| Formula | Space group | System | Method | Remark | Result | measured |
|---|---|---|---|---|---|---|
| MoPd | No. 51 | - | TPSS | - | calculated band gap Eg 0.0 eV | - |
| Li3CdIr4Rh4Al4 | No. 215 | - | optB88-vdW | doubtful | electronic density of states near the Fermi level (within about 0.4 eV) 0.583 states/eV per atom | - |
| Ba2FeTaO6 (barium iron tantalate) | No. 123 | - | BLYP | not the ground state | magnetization M 0.4 μB per atom | - |
| Bi8O8Te3S | No. 123 | under +3% shear between [110] and [001] | r2SCAN | - | strain-induced change in total energy 0.559 meV per atom; shear component of the stress tensor 0.390 GPa | - |
| ZrIrSi | No. 62 | - | r2SCAN+SOC | - | electronic density of states near the Fermi level (within about 0.4 eV) 0.499 states/eV per atom | - |
| ordered K0.5Na0.5TlCl4 | No. 82 | -3% strain along [100], no Poisson relaxation | PBEsol | doubtful | harmonic mean of the directional hole effective masses 1.928 mₑ | - |
| HfNb5WN7 | No. 107 | - | MACE-MPA-0 (machine-learned potential) | - | heat of formation -1.0 eV atom⁻¹ | - |
| Hf3Te2 | I4/mmm | +2.4% biaxial strain in the (001) plane | r2SCAN+D3(BJ) | - | a 3.767 Å; length of lattice vector c 17.92 Å; crystal density 10.33 g cm⁻³; mean NN distance 2.962 Å; shortest bond length from Te to its first coordination sphere 2.959 Å; longest Te–neighbour distance in the first coordination sphere 2.972 Å | unstrained Hf3Te2 (I4/mmm): a = 3.684, c = 17.901 Å (cell quoted from ICSD entry 75936) |